Computed values

With MVS, we obtain for GdZr2Pd2 (space group I4/mmm) a mean density of states in a window of roughly ±0.4 eV centred on EF of 0.774 states/eV per atom, a degree of spin polarisation around EF of 6.85 % and a largest local magnetic moment (spin contribution) of 6.922 μ_B.

With optPBE-vdW, we obtain for rhombohedral BaNi₂Ga (space group R3̄m) (remark: doubtful: it includes the strain energy of another functional's geometry) a formation enthalpy of -0.4 eV atom⁻¹.

With MACE-MPA-0 (machine-learned potential), we obtain for hexagonal YInO₃ (space group P6₃/mmc) a formation enthalpy of -2.7 eV atom⁻¹.

With rev-vdW-DF2, we obtain for monoclinic Sn₂Bi₂Te₃Se₃ (space group Pm) (SL with (m, n) = (1, 1)) a mean density of states in a window of roughly ±0.4 eV centred on EF of 0.427 states/eV per atom.

Calculations on tetragonal Sr₄RhAu (space group P4/mmm) (SL with (m, n) = (1, 1)) with r2SCAN yield a cell volume per atom of 34 Å3/atom.

With HSE06+D3, we obtain for a nanosheet of SiS₂ (2L, θ = 180°, S atop S) an ionization potential (IP) of 7.0 eV.

Calculations on NaAlTe2 (space group P-3m1) with r2SCAN yield an orientationally averaged effective hole mass (harmonic average) of 0.384 m0.

With PBEsol, we obtain for orthorhombic CuNiO₂ (space group Pmmm) (SL with (m, n) = (3, 3)) a cell volume per atom of 10 Å3/atom.

With r2SCAN, we obtain for cubic ZnSe (space group Fm3̄m) a cell volume per atom of 19 Å3/atom. When ZnSe (F-43m) is measured, the volume is 22.76 Å³/atom (diffraction).

Calculations on hexagonal TaMoC₂ (space group P6̄m2) (SL with (m, n) = (4, 4)) with r2SCAN yield a cell volume per atom of 11 Å3/atom.

With r2SCAN, we obtain for tetragonal Ta₂Rh₂CuAu (space group P4mm) (SL with (m, n) = (1, 1)) a cell volume per atom of 16 Å3/atom.

With r2SCAN, we obtain for TaNbWAl (space group P4/mmm) (4 + 4 superlattice) a theoretical density of 11.94 g/cm3, an average nearest-neighbor distance of 2.796 Å, a lattice parameter along the a axis of 3.335 Å, a unit cell dimension c of 24.24 Å, an average distance between Ta and its 14 nearest neighbours of 2.985 Å and an average distance between Nb and its 14 nearest neighbours of 2.990 Å.

With Stillinger-Weber (force field), we obtain for Cd2Hg2SeTe3 (space group P3m1) (2 + 2 superlattice) a Hill shear modulus of 18.63 GPa, an isotropic Young's modulus in the Voigt–Reuss–Hill (VRH) scheme of 49.09 GPa, an elastic tensor component C11 of 71.21 GPa, an elastic tensor component C12 of 33.04 GPa, an elastic tensor component C13 of 30.19 GPa and an elastic tensor component C33 of 75.02 GPa.

With PBEsol, we obtain for MoFeIr2 (space group P4/mmm) a calculated Eg of 0.0 eV.

With WC, we obtain for tetragonal MgCoPtIn (space group P4/mmm) (SL with (m, n) = (2, 2)) (remark: doubtful: it includes the strain energy of another functional's geometry) a formation enthalpy of -0.2 eV atom⁻¹.

With r2SCAN, we obtain for monoclinic Sr₂Fe₂BiAsN (space group Cm) (SL with (m, n) = (1, 1)) (remark: not the ground state; doubtful) a formation enthalpy of -0.4 eV atom⁻¹.

With MVS, we obtain for 4H-SnSe₂ an average electron effective mass of 0.36 m0. In experiments on SnSe2 (P-3m1), the electron mass is 0.4 m_e (single crystal, effective mass, n-type, uncertainty 0.2).

With PBEsol, we obtain for trigonal SrCaAg₂AsP (space group P3m1) (SL with (m, n) = (1, 1)) a Hill shear modulus of 35.80 GPa, an isotropic Young's modulus in the Voigt–Reuss–Hill (VRH) scheme of 90.02 GPa, a frequency of the highest optical mode at Γ in the computed cell of 234.4 cm⁻¹, a Poisson's ratio (Voigt–Reuss–Hill average) of 0.257, a polycrystalline longitudinal sound velocity of 4.417 km s⁻¹ and an isotropic aggregate VS of 2.525 km s⁻¹.

Calculations on monoclinic Mg₄Y₆AlZn (space group P2/c) (SL with (m, n) = (2, 2)) with r2SCAN yield an average distance between Al and its 8 nearest neighbours of 3.219 Å and an average distance between Zn and its 8 nearest neighbours of 3.199 Å.

Calculations on orthorhombic LiNaTaNbSe₆ (space group Amm2) (SL with (m, n) = (2, 2)) with PBEsol yield an average electron effective mass of 0.66 m0.

Calculations on tetragonal RhCu₄ (space group I4/m) with MACE-MPA-0 (machine-learned potential) yield an elastic tensor component C44 of 81.93 GPa, a Poisson's ratio (Voigt–Reuss–Hill average) of 0.347, a polycrystalline longitudinal sound velocity of 4.833 km s⁻¹, an isotropic aggregate VS of 2.337 km s⁻¹ and a ΘD (elastic) of 336.8 K.

With optB88-vdW, we obtain for hexagonal Hf₂Ru₂SiGe (space group P6̄m2) (SL with (m, n) = (2, 2)) a cell volume per atom of 17 Å3/atom.

With HLE17, we obtain for cubic CaGeO3 perovskite (space group Pm-3m) a calculated Eg of 1.2 eV.

With r2SCAN, we obtain for monoclinic KRbEu₂O₄ (space group P2/m) (SL with (m, n) = (1, 1)) a largest local magnetic moment (spin contribution) of 5.933 μ_B.